DFT results

Sr2RhCoN (space group P4/mmm) by PBEsol => atomic volume 20.8 Å³ per atom
CH$_3$N$_3$O$_2$Se (space group P$\bar{1}$, #2), -0.8% biaxial strain in the (010) plane by rVV10 => atomic volume 11.7 Å³ per atom
Ru$_5$NiAl$_6$ (space group Cmmm, #65) by PBEsol => atomic volume 13.0 Å³ per atom
magnesium indium selenide (space group I422, #97), at 4 GPa by LDA => atomic volume 23.0 Å³ per atom
Rh$_2$CoSb (space group I4/mmm, #139) by SevenNet-l3i5 (machine-learned potential) => atomic volume 14.8 Å³ per atom
C$_8$H$_5$ClN$_4$ (space group P$\bar{1}$, #2), at 3 GPa by r²SCAN+D3(BJ)-ATM => atomic volume 9.4 Å³ per atom [measured: C8H5ClN4 (P-1) at ambient pressure: volume = 11.48 Å³/atom (187 K, diffraction)]
Cs2NaRhF6 (cesium sodium rhodium fluoride) (space group Fm-3m) by LDA+U => atomic volume 15.3 Å³ per atom
Cu2CoSiTe4 (space group I-42m) by PBEsol (remark: not the ground state) => atomic volume 24.7 Å³ per atom